Simulation summary

Crystal	Space group	observed	Theory	Volume per atom [Å³/atom]
Ga5As5H5IBr4	#8	-	r2SCAN+rVV10	22.9
CdP2	#36	CdP2 (Pna21): volume = 23.07 Å³/atom (diffraction)	r2SCAN+rVV10	21.9
GdOBr	P4/nmm	-	r2SCAN+rVV10	20.3
Ta4CoSi	Cmme	-	r²SCAN	15.7